Calculated properties

Measurements on NaNO3 (R-3c) find a refractive index of 1.5 (nitratine, at 589 nm, mean refractive index) and a size of the birefringence of 0.251 (soda-niter, single crystal, at 589 nm). Within GGA-PBEsol, nitratine (sodium nitrate) is found to have a lowest optical phonon at the zone centre (negative if imaginary) of 68.00 cm⁻¹, a mean electronic relative permittivity of 2.281, a long-wavelength refractive index (mean over directions) of 1.510 and a birefringence (extraordinary less ordinary index) of -0.231.

trigonal Bi<sub>2</sub>Ca<sub>2</sub>Se<sub>5</sub> (space group P-3m1, #164) was studied in DFT-LDA, where its mean electron effective mass equals 0.17 m_e.

In experiments on ZrSiO4 (I41/amd), the volume is 10.94 Å³/atom (diffraction). Within GGA-PBE, cubic zirconium silicate (ZrSiO<sub>4</sub>) (space group F-43m, #216) is found to have a volume of 23.9 Å³/atom.

Within EAM (force field), monoclinic AgAu<sub>3</sub>Pd<sub>4</sub> (space group C2/m, #12) is found to have a lowest optical phonon at the zone centre (negative if imaginary) of 51.14 cm⁻¹.